PbFeO(BO3) (Pnma) | LAK | lattice parameter a: 7.022 Å | unit cell dimension b: 6.044 Å | c-axis lattice parameter: 8.511 Å [expt.: a = 6.984, b = 5.974, c = 8.345 Å (diffraction, on the paper's own axes)]
Tl2CeP2S7 (P2_1/c) | r2SCAN | lattice parameter a: 9.557 Å | unit cell dimension b: 6.769 Å | c-axis lattice parameter: 20.687 Å | angle between the a and c axes: 108.88 degrees
K2AgVS4 (Fddd) | optB88-vdW | lattice parameter a: 5.800 Å | unit cell dimension b: 12.823 Å | c-axis lattice parameter: 21.977 Å [expt.: a = 5.807, b = 12.939, c = 22.296 Å (diffraction, on the paper's own axes)]
hcp Tc (P63/mmc) | rev-vdW-DF2 | lattice parameter a: 2.740 Å | c-axis lattice parameter: 4.384 Å [expt.: a = 2.738, c = 4.393 Å (hcp (Mg type), 298 K)]
YNiC2 (Amm2) | r²SCAN+D3 | lattice parameter a: 3.587 Å | unit cell dimension b: 4.473 Å | c-axis lattice parameter: 5.962 Å [expt.: a = 3.572, b = 4.507, c = 6.032 Å (single crystal, 320 K, single-crystal X-ray diffraction, on the paper's own axes)]
rutile NiF2 (P42/mnm) | PBEsol | lattice parameter a: 4.634 Å | c-axis lattice parameter: 3.039 Å [expt.: a = 4.65, c = 3.084 Å (diffraction)]
Na2Ga2GeS6 (Fdd2) | optB88-vdW | lattice parameter a: 12.690 Å | unit cell dimension b: 22.707 Å | c-axis lattice parameter: 7.242 Å [expt.: a = 12.405, b = 22.73, c = 7.274 Å (293 K, diffraction, on the paper's own axes)]
B11 TiAu (P4/nmm) | BLYP | lattice parameter a: 3.407 Å | c-axis lattice parameter: 6.230 Å [expt.: a = 3.33 Å (TiCu type (B11), room-temperature phase)]
GdPt (Pnma) | r²SCAN+D4 | lattice parameter a: 7.139 Å | unit cell dimension b: 4.483 Å | c-axis lattice parameter: 5.595 Å [expt.: a = 7.164, b = 4.458, c = 5.574 Å (diffraction, on the paper's own axes)]
Na2Ti6O13 (C2/m) | HSE06 | lattice parameter a: 15.111 Å | c-axis lattice parameter: 9.162 Å | angle between the a and c axes: 99.10 degrees
monoclinic Ga2O3 | revTPSS | lattice parameter a: 12.320 Å | unit cell dimension b: 3.066 Å | c-axis lattice parameter: 5.854 Å | angle between the a and c axes: 103.81 degrees [expt.: a = 4.982, c = 13.433 Å (298 K, on the paper's own axes)]
Sr2Bi2O5 (Pnma) | r²SCAN+D4 | lattice parameter a: 14.287 Å | unit cell dimension b: 6.171 Å | c-axis lattice parameter: 7.638 Å [expt.: a = 14.307 Å (powder XRD, on the paper's own axes)]